{"formula": "HfMnAu4", "sg": "P4/mmm", "xc": "r2SCAN meta-GGA", "average volume per atom [Å³ per atom]": 17.7}
{"formula": "Ag2CdPbS2Se2", "sg": "Fmm2", "xc": "optB88-vdW", "average volume per atom [Å³ per atom]": 27.6}
{"formula": "Mg3Ca", "sg": "Fm-3m", "xc": "DFT-LDA", "average volume per atom [Å³ per atom]": 24.3}
{"formula": "NaPt3B", "sg": "P6/mmm", "xc": "DFT-LDA", "average volume per atom [Å³ per atom]": 14.3, "measured": "volume = 14.67 Å³/atom (diffraction)"}
{"formula": "Li4CuNBr2", "sg": "Immm", "xc": "SCAN+rVV10", "average volume per atom [Å³ per atom]": 16.7}
{"formula": "Li3TaS4", "sg": "P-43m", "xc": "DFT (PBEsol)", "average volume per atom [Å³ per atom]": 27.3}
{"formula": "HgPbS2", "sg": "P-4m2", "case": "at 1.5 GPa", "xc": "DFT (PBEsol)", "average volume per atom [Å³ per atom]": 28.9}
{"formula": "NiAs-type SnCu", "sg": "P63/mmc", "xc": "TPSS", "average volume per atom [Å³ per atom]": 18.7, "measured": "volume = 19.33 Å³/atom (diffraction)"}
{"formula": "Zr6AlN", "sg": "R-3", "xc": "r2SCAN meta-GGA", "average volume per atom [Å³ per atom]": 20.0}
{"formula": "Mn2Al3", "sg": "I4/mmm", "xc": "PET-OMat-S (machine-learned potential)", "average volume per atom [Å³ per atom]": 13.1}
{"formula": "ZnAg2SnTe4", "sg": "I-42m", "xc": "r2SCAN meta-GGA", "average volume per atom [Å³ per atom]": 32.2}
{"formula": "TaCu2Al3", "sg": "P4mm", "xc": "r2SCAN meta-GGA", "average volume per atom [Å³ per atom]": 14.5}
{"formula": "monoclinic Ga2O3", "case": "-2% uniaxial strain along [010]", "xc": "PET-MAD-S 1.6 (machine-learned potential)", "average volume per atom [Å³ per atom]": 10.4, "measured": "unstrained Ga2O3 (C2/m): volume = 10.44 Å³/atom (273 K, diffraction)"}
{"formula": "InGa2Al3Sb6", "sg": "P3m1", "xc": "optB88-vdW", "average volume per atom [Å³ per atom]": 31.4}
{"formula": "K2ZrTeO6", "sg": "Fm-3m", "xc": "r2SCAN+D3(BJ)", "average volume per atom [Å³ per atom]": 12.9}
{"formula": "MgVO3", "sg": "Cmcm", "case": "-3% uniaxial strain along [001]", "xc": "PET-OMat-S+D3(BJ) (machine-learned potential)", "average volume per atom [Å³ per atom]": 14.0, "measured": "unstrained MgVO3 (Cmmm): volume = 13.88 Å³/atom (diffraction)"}